First-principles data

| Crystal | System | Functional | Remark | Highest zone-center phonon frequency [cm-1] | experiment |
|---|---|---|---|---|---|
| cubic Mg2Si | +2.4% strain along [111], no Poisson relaxation | PBEsol+D3(BJ) | without LO-TO splitting | 294 | unstrained Mg2Si (Fm-3m): highest zone-centre phonon = 267 cm⁻¹ (at 300 K) |